First-principles data

monoclinic AlInN5Sc3 (space group Cm, No. 8); DFT (PBEsol) (remark: without LO-TO splitting); highest Γ-point phonon frequency 639 1/cm
GeC (space group R-3m), on the lattice of SiC; DFT (PBE) (remark: without LO-TO splitting); highest Γ-point phonon frequency 1036 1/cm
theta-NTa (space group P-6m2, No. 187); DFT (PBE) (remark: without LO-TO splitting); highest Γ-point phonon frequency 533 1/cm
tetragonal Br8Cl2Pb5 (space group P4/n, No. 85), at the lattice parameters of Ba5Cl2Br8; DFT (PBEsol) (remark: without LO-TO splitting); highest Γ-point phonon frequency 147 1/cm
cubic CsORb (space group F-43m, No. 216), under biaxial strain of -1.5% in the (001) plane; DFT (PBEsol) (remark: without LO-TO splitting); highest Γ-point phonon frequency 167 1/cm
rhombohedral B2HfTi (space group R-3m, No. 166); PET-OMAD-S (machine-learned potential) (remark: without LO-TO splitting); highest Γ-point phonon frequency 525 1/cm
α-Al2O3 (space group R-3c, No. 167), at 5 gigapascals; DFT-LDA (remark: without LO-TO splitting); highest Γ-point phonon frequency 777 1/cm; vs experiment: Al2O3 (corundum, R-3c) at ambient pressure: highest zone-centre phonon = 751 cm⁻¹ (ceramic, Raman backscattering)
tetragonal C2Cd2Mn3Ni3 (space group P4mm, No. 99); PET-OMat-S (machine-learned potential) (remark: without LO-TO splitting); highest Γ-point phonon frequency 616 1/cm
hexagonal GaInS2 (space group P-6m2, No. 187); PET-OMAD-S+D3(BJ) (machine-learned potential) (remark: without LO-TO splitting); highest Γ-point phonon frequency 337 1/cm
rhombohedral BiGeSbTe4 (space group R3m, No. 160); rVV10 (remark: without LO-TO splitting); highest Γ-point phonon frequency 162 1/cm
tetradymite-type Sb2SeTe2, under biaxial strain of +0.75% in the (0001) plane; PBE+D3(BJ) (remark: without LO-TO splitting); highest Γ-point phonon frequency 177 1/cm; vs experiment: unstrained Sb2SeTe2 (rhombohedral tetradymite-type, R-3m): highest zone-centre phonon = 168 cm⁻¹ (300 K, polarised micro-Raman)
Ba2BiVO6 (space group I4/m); PET-OMat-S (machine-learned potential) (remark: without LO-TO splitting); highest Γ-point phonon frequency 708 1/cm
cubic Cu3Mg3P4 (space group P-43m, No. 215); PET-OMAD-S (machine-learned potential) (remark: without LO-TO splitting); highest Γ-point phonon frequency 358 1/cm
V2WN3 (space group P-62c); PET-OMAD-S (machine-learned potential) (remark: without LO-TO splitting); highest Γ-point phonon frequency 695 1/cm
Hf3Zr3O2 (space group C2); SevenNet-l3i5 (machine-learned potential) (remark: without LO-TO splitting); highest Γ-point phonon frequency 330 1/cm
tetragonal Mg2Sb (space group I4/mmm, No. 139); PET-OMAD-S (machine-learned potential) (remark: without LO-TO splitting); highest Γ-point phonon frequency 263 1/cm